First-principles data

| compound | symmetry | case | functional | remark | result | experiment |
|---|---|---|---|---|---|---|
| manganese(II) selenate (MnSeO4) | Cmcm, No. 63 | - | DFT-r2SCAN | - | a 5.574 angstrom; b lattice parameter 8.352 angstrom; cell length c 6.774 angstrom; calculated density 4.169 g/cc; nearest-neighbor distance averaged over all atoms 1.727 angstrom; shortest O–neighbor distance in the first coordination shell 1.639 angstrom | density = 4.311 g/cm³ (α, NiSO4 type, X-ray density) |
| MnCrV4 | P4/mmm, No. 123 | +1.2% biaxial strain parallel to (100) | DFT-HSE06 | - | calculated band gap 0.00 eV | - |
| Fe2YSrO5 | P4/mmm, No. 123 | - | DFT-PBEsol | - | magnetic moment per atom 0.72 μB per atom | - |
| Ti2TaC | P63/mmc | at 15 GPa | PET-MAD-S 1.6 (machine-learned potential) | - | volume per atom 13.2 A^3/atom | - |
| GeSe | P63mc | - | DFT-HSE06 | - | calculated band gap 1.14 eV | GeSe (Pnma): band gap = 1.0 eV (single crystal, optical absorption) |
| CuScS2O8 | C2/m, No. 12 | - | MACE-MPA-0 (machine-learned potential) | doubtful: it relaxed to a cell whose proportions differ from the given one's by over 8% | wavenumber of the lowest-lying optical phonon at the Brillouin zone centre (negative if imaginary) -39.91 cm⁻¹ | - |
| V2NbTiN4 | P4/mmm, No. 123 | - | HLE17 | doubtful: a missing or small moment may come from starting with too little spin, or none | density of states N(E) averaged over approximately EF ± 0.2 eV 0.844 states/eV per atom | - |
| ZnSc2HfO6 | P-6m2 | - | vdW-DF-cx | doubtful: it includes the strain energy of another functional's geometry | ΔEf -3.08 eV/atom | - |
| H-phase AlTi2N | - | +0.8% strain applied along the [0001] axis | rSCAN | - | density of states N(E) averaged over approximately EF ± 0.2 eV 0.455 states/eV per atom | - |
| ordered SnZnSe0.5Te1.5 | R-3m, No. 166 | - | DFT-PBEsol | - | density of states N(E) averaged over approximately EF ± 0.2 eV 0.251 states/eV per atom | - |
| SbBSe | R-3m, No. 166 | +1.5% biaxial strain parallel to (0001) | r2SCAN-L | - | density of states N(E) averaged over approximately EF ± 0.2 eV 0.138 states/eV per atom | - |
| GaZn2Zr | P63/mmc, No. 194 | in the ZrCu2Ga lattice | DFT-PBEsol | - | density of states N(E) averaged over approximately EF ± 0.2 eV 0.506 states/eV per atom | - |
| Y3Se2 | R-3m, No. 166 | - | SevenNet-0 (machine-learned potential) | - | volume per atom 26.5 A^3/atom | - |
| NiFe3Mn4 | I4/mmm, No. 139 | - | DFT-PBEsol | - | density of states N(E) averaged over approximately EF ± 0.2 eV 1.225 states/eV per atom; spin polarization near EF 51.95 %; largest on-site spin moment 2.276 Bohr magnetons; MAE (positive for easy axis) -0.011 meV/atom; MCA energy density (+ easy axis, − easy plane) -0.163 MJ/m³; orbital moment m_orb of the most strongly magnetic element 0.014 Bohr magnetons | - |
| LiRbTeBr4Cl2 | C2, No. 5 | - | MACE-MPA-0+D3(BJ) (machine-learned potential) | - | wavenumber of the lowest-lying optical phonon at the Brillouin zone centre (negative if imaginary) 15.43 cm⁻¹ | - |
| W3V | Immm, No. 71 | - | DFT-r2SCAN | - | a 3.131 angstrom; b lattice parameter 4.425 angstrom; cell length c 8.820 angstrom; calculated density 16.38 g/cc; nearest-neighbor distance averaged over all atoms 2.700 angstrom; shortest V–neighbor distance in the first coordination shell 2.696 angstrom | - |